First-principles data

- wurtzite InN (space group P63mc): PBE calculated bandgap 0.00 eV; vs experiment: band gap = 0.7 eV (photoluminescence)